DFT results

When AgCNO (Cmcm) is measured, the optical gap is 4.0 eV (optical). AgCNO (space group Cmcm, No. 63) was studied in RS-DDH, where its computed VBM–CBM gap equals 4.0 eV.
Within SCAN+rVV10, ordered Cs1.5Li1.5Bi (space group R-3m, No. 166) is found to have a formation energy from the elements of -0.5 eV per atom.
ordered Ga0.75Al0.25P0.25Sb0.75 (space group Amm2, No. 38) (lattice parameters set to Ga3AlPAs3 values) was studied in r2SCAN, where its mean nearest-neighbour (NN) spacing equals 2.375 angstrom and its average distance from the Sb site to its 4 nearest neighbors equals 2.480 angstrom.
Within PET-OMAD-S (machine-learned potential), PdSn2 (space group Fm-3m, No. 225) (ε = +3% along [001], all other strain components zero) is found to have a ΔE vs. the undeformed cell of 6.633 meV per atom and an axial stress under uniaxial loading (tensile positive) of 3.056 GPa.
AlB4Sb5 (space group R3m, No. 160) was studied in WC, where its computed VBM–CBM gap equals 0.0 eV.
inverse perovskite OSnSr3 ((001) biaxial strain, ε = -1.2%) was studied in r2SCAN, where its ΔE vs. the undeformed cell equals 2.673 meV per atom and its average in-plane stress (tensile positive) equals -1.356 GPa.
Within PBEsol, CHfInTa (space group P-3m1, No. 164) is found to have a volume per atom of 16 Å3/atom.
Ti3Mo2Pt (space group P4/mmm) (at 4 GPa) was studied in MS2, where its N(E) within ~0.2 eV of E_F equals 0.998 states/eV per atom.
Within optB86b-vdW, Au2SnZn (space group Pm, No. 6) (remark: doubtful: it includes the strain energy of another functional's geometry) is found to have a formation energy from the elements of -0.1 eV per atom.
AgCaCuSi2 (space group I-4m2, No. 119) (at 1.5 gigapascals) was studied in PET-MAD-S 1.6 (machine-learned potential) (remark: without LO-TO splitting), where its highest-frequency Γ mode without LO–TO splitting equals 438 cm^-1.
Measurements on In (I4/mmm) find a volume of 25.49 Å³/atom (diffraction). Within r2SCAN, In (space group I4/mmm) is found to have a volume per atom of 26 Å3/atom.
CuAlTe2 (space group I-42d) was studied in r2SCAN, where its static dielectric constant equals 10.